{"formula": "nickel phosphorus triselenide (NiPSe3)", "sg": "C2/m", "case": "biaxially strained by +2.4% in the (001) plane", "xc": "DFT (r2SCAN)", "remark": "not the ground state", "net magnetic moment [μB/atom]": 0.40}
{"formula": "wurtzite boron monophosphide", "case": "biaxially strained by +1.5% in the (11-20) plane", "xc": "DFT (r2SCAN)", "energy relative to the unstrained cell [meV/atom]": 7.408, "mean in-plane stress, positive in tension [GPa]": 6.591}
{"formula": "AgCdCuSe4Si", "sg": "I-4", "case": "constrained to the AgCuZnSiSe4 lattice", "xc": "PET-OMat-S (machine-learned potential)", "remark": "without LO-TO splitting", "highest zone-center phonon frequency [cm-1]": 414}
{"formula": "Ba2FeInO6 (barium iron indium oxide)", "sg": "Fm-3m", "xc": "DFT (r2SCAN)", "remark": "not the ground state", "volume [Å³/atom]": 13.1}
{"formula": "beta-cristobalite silicon(IV) oxide", "sg": "I-42d", "case": "+1% uniaxial strain parallel to [100]", "experiment": "unstrained SiO2 (P3121): volume = 12.56 Å³/atom (diffraction)", "xc": "Tersoff (force field)", "volume [Å³/atom]": 16.0}
{"formula": "MgCd2Se2Te", "sg": "Cmc21", "xc": "DFT (PBEsol)", "volume [Å³/atom]": 29.3}
{"formula": "CuFSSr", "sg": "P4/nmm", "xc": "PET-OMAD-S (machine-learned potential)", "elastic constant C44 [GPa]": 41.83, "Poisson's ratio (Hill average)": 0.283, "longitudinal speed of sound in a polycrystal [km/s]": 4.818, "transverse speed of sound in a polycrystal [km/s]": 2.650, "elastic Debye temperature [K]": 347.3}
{"formula": "Ca-Mg-Cd-In compound Ca6MgCd3In2", "sg": "I4mm", "xc": "SOGGA", "calculated band gap [eV]": 0.00}
{"formula": "Nb-Ti-Mo compound NbTi2Mo3", "sg": "Amm2", "xc": "PET-OMAD-S (machine-learned potential)", "bulk modulus [GPa]": 171}
{"formula": "Mn2Ga2S5 (manganese gallium sulfide)", "sg": "P-3m1", "experiment": "a = 3.72 Å (295 K, powder XRD), density = 3.73 g/cm³ (trigonal)", "xc": "r2SCAN+rVV10", "remark": "not the ground state", "lattice constant a [Å]": 3.682, "lattice constant c [Å]": 15.25, "density [g/cm³]": 3.798, "mean distance to the nearest neighbour [Å]": 2.344}
{"formula": "HfZrPtS6", "sg": "Cm", "xc": "optB88-vdW", "remark": "doubtful: it includes the strain energy of another functional's geometry", "formation energy [eV/atom]": -1.40}
{"formula": "Ni-Cu-Sn compound NiCuSn", "sg": "I4/mmm", "xc": "PET-OMAD-S (machine-learned potential)", "bulk modulus [GPa]": 129}